Simulation summary

| Formula | Space group | Case | Functional | Remark | Result | expt. |
|---|---|---|---|---|---|---|
| rhombohedral AgRbF6 | R-3, no. 148 | - | PET-MAD-S 1.6+D3(BJ) (machine-learned potential) | - | lowest optical phonon at the zone centre (negative if imaginary) 90.44 cm⁻¹ | - |
| tetragonal Co2Lu2O3Se2 | I4/mmm, no. 139 | - | DFT-PBEsol | not the ground state | volume 14 Å³ per atom | - |
| trigonal TaVSiC3 | P3m1, no. 156 | +0.5% uniaxial strain along [1-100] | CHGNet 0.3.0 (machine-learned potential) | - | energy relative to the unstrained cell 0.092 meV/atom; uniaxial stress, positive in tension 0.499 GPa | - |
| monoclinic Nb13LiO33 | C2/m, no. 12 | - | r2SCAN+D3(BJ) | - | volume 14 Å³ per atom | - |
| VTeS | P2/m | spins alternating (001) planes | DFT (LDA) | doubtful: it includes the strain energy of another functional's geometry | energy relative to the ferromagnetic start 0.37 meV per V atom | - |
| rhombohedral TiSnPb2O6 | R3m, no. 160 | - | DFT-PBEsol | - | lowest optical phonon at the zone centre (negative if imaginary) -101.0 cm⁻¹ | - |
| tetragonal Ir2VTiY | I-4m2, no. 119 | - | DFT-HSE06 | without LO-TO splitting | highest zone-center phonon frequency 306 cm⁻¹ | - |
| alpha-Al4SiC4 | - | at 3 GPa | B1WC | - | calculated band gap 2.1 eV | Al4SiC4 (hexagonal, P63mc) at ambient pressure: band gap 2.4 eV (single crystal, UV-Vis-NIR transmittance) |
| RuCoNi2Si8 | R-3m | at 6 GPa | DFT-PBEsol | - | volume 13 Å³ per atom | - |
| cubic WNi | Pm-3m, no. 221 | - | DFT-r2SCAN | - | density of states within about 0.2 eV of the Fermi level 1.338 states/eV per atom; mean Fermi velocity 3.199 10⁵ m/s | - |
| rhombohedral Sn2Mo3Cr3 | R-3, no. 148 | on the lattice of V3Mo3Sn2 | DFT-HSE06 | - | density of states within about 0.4 eV of the Fermi level 0.571 states/eV per atom | - |
| tetragonal CdLiAgSiS4 | I-4, no. 82 | - | GAM | - | hole mass (harmonic mean over directions) 1.268 m_e | - |
| L12 TaCo3 | Pm-3m | +0.75% shear strain between [001] and [110] | WC+SOC | - | calculated band gap 0.0 eV | - |
| triclinic C6H11NO5 | P1, no. 1 | +1.5% uniaxial strain along [010], other dimensions held | DD-r2SCANH | - | calculated band gap 9.3 eV | - |
| Co2P | I4/mmm | - | SevenNet-l3i5 (machine-learned potential) | - | shear modulus (Hill average) 68.07 GPa; Young's modulus (Hill average) 183.0 GPa; highest zone-centre vibration of the computed cell 401.4 cm⁻¹; Poisson's ratio (Hill average) 0.344; longitudinal speed of sound in a polycrystal 6.344 km/s; transverse speed of sound in a polycrystal 3.095 km/s | - |
| tetragonal IrFe4 | I4/m, no. 87 | +2.4% biaxial strain in the (100) plane, other dimensions held | DFT-r2SCAN | - | density of states within about 0.2 eV of the Fermi level 0.475 states/eV per atom; spin polarisation near the Fermi level -10.67 %; largest spin moment on one atom 2.876 μB | - |
| GaAl5P4N2 | Cm | - | DFT-PBEsol | - | formation energy -0.6 eV per atom | - |
| Sc2Se3 | Fddd | +3% uniaxial strain along [001], other dimensions held | DFT-r2SCAN | doubtful | mean electron effective mass 0.48 electron masses | - |
| trigonal Sn4S5Se2Te | P3m1, no. 156 | -2.25% uniaxial strain along [11-20] | r2SCAN+D3(BJ) | - | volume 25 Å³ per atom | - |
| triclinic Cu2HPSe4 | P1, no. 1 | - | SevenNet-0 (machine-learned potential) | - | shear modulus (Hill average) 11.49 GPa; Young's modulus (Hill average) 30.62 GPa; Poisson's ratio (Hill average) 0.332; longitudinal speed of sound in a polycrystal 3.046 km/s; transverse speed of sound in a polycrystal 1.528 km/s; elastic Debye temperature 187.9 K | - |
| Mg2PbF6 | P-31m | - | DFT-PBEsol | - | mean electron effective mass 0.68 electron masses | - |
| monoclinic NiCo3Zr4Si4 | Pm, no. 6 | +2.25% shear strain between [010] and [001] | DFT-PBEsol | - | density of states within about 0.4 eV of the Fermi level 0.706 states/eV per atom; energy relative to the unstrained cell 2.869 meV/atom; shear stress 2.817 GPa | - |
| tetragonal Co3IrSc4 | P4/mmm, no. 123 | - | SevenNet-l3i5 (machine-learned potential) | without LO-TO splitting | highest zone-center phonon frequency 296 cm⁻¹ | - |
| tetragonal CoIrTi4 | P4/mmm, no. 123 | - | SevenNet-0 (machine-learned potential) | - | bulk modulus 184 GPa | - |